Computed values

[r2SCAN] Mn2Mo (I4/mmm) (remark: doubtful): net magnetization = 1.66 μB per atom
[HISS] LiLu2RuO6 (P21/c), -0.8% uniaxial strain along [010]: net magnetization = 0.30 μB per atom
[PBEsol+SOC] calcium vanadium nickel arsenide (CaVNiAs2) (I-4m2, no. 119): net magnetization = 0.20 μB per atom
[PBEsol] MnV2 intermetallic (I41/amd, no. 141): net magnetization = 0.51 μB per atom
[rVV10] manganese tin sulfide (MnSnS4) (P2/m, no. 10), applied [010]–[001] shear of +3%: net magnetization = 0.47 μB per atom
[PBEsol] RhNiCu2 intermetallic (Pmm2, no. 25): net magnetization = 0.20 μB per atom
[HSE06] SrRhF6 (R-3) (remark: doubtful: it relaxed to a cell whose proportions differ from the given one's by over 8%): net magnetization = 0.12 μB per atom
[PBEsol+SOC] MoN2F4 (P-1, no. 2), under 4 GPa: net magnetization = 0.29 μB per atom
[rMS-RPBEl] magnesium vanadium oxide (Mg2VO4) (C2/m, no. 12): net magnetization = 0.14 μB per atom
[PBEsol] Mo3Rh2Co intermetallic (P-6m2, no. 187): net magnetization = 0.06 μB per atom
[r2SCAN+rVV10] Ta5Fe intermetallic (P4/mmm, no. 123): net magnetization = 0.10 μB per atom
[PBEsol] HfFe4Pd intermetallic (F-43m, no. 216): net magnetization = 1.31 μB per atom
[PBEsol+U] Ba2V3O9 (P21): net magnetization = 0.07 μB per atom
[PBEsol] WNbFe intermetallic (Imma, no. 74): net magnetization = 0.32 μB per atom
[PBEsol] iron scandium fluoride (FeScF6) (R-3, no. 148): net magnetization = 0.62 μB per atom
[HISS] Na2V2Br5Cl (Amm2, no. 38) (remark: not the ground state): net magnetization = 0.60 μB per atom
[r2SCAN] ordered VS1.5Se0.5 (Pm, no. 6): net magnetization = 0.35 μB per atom
[rev-vdW-DF2] manganese iron nitride (MnFe7N2) (I4/mmm, no. 139) (remark: not the ground state): net magnetization = 1.95 μB per atom
[PBEsol] Cu2Co2PtNi intermetallic (P4/mmm, no. 123), ε_biax = +1% in the (001) plane, all other strains zero: net magnetization = 0.68 μB per atom
[r2SCAN+SOC] MnAl (Pm-3m), +0.8% biaxial strain in the (110) plane: net magnetization = 1.67 μB per atom
[r2SCAN] EuY2O4I (P4/mmm, no. 123): net magnetization = 0.75 μB per atom
[PBE0] aluminum chromium nitride (Al2CrN3) (C2/m, no. 12), lattice fixed to that of Sc2CrN3: net magnetization = 0.00 μB per atom
[r2SCAN] L12 MnPt3 (Pm-3m, no. 221): net magnetization = 1.14 μB per atom [lab value: saturation moment per atom 1.03 μB (Cu3Au type, 77 K)]
[HSE06] full-Heusler MnCo2Si, biaxially strained by +1.5% in the (110) plane: net magnetization = 1.27 μB per atom [lab value: unstrained MnCo2Si (L2_1 full Heusler, Fm-3m): saturation moment per atom 1.275 μB]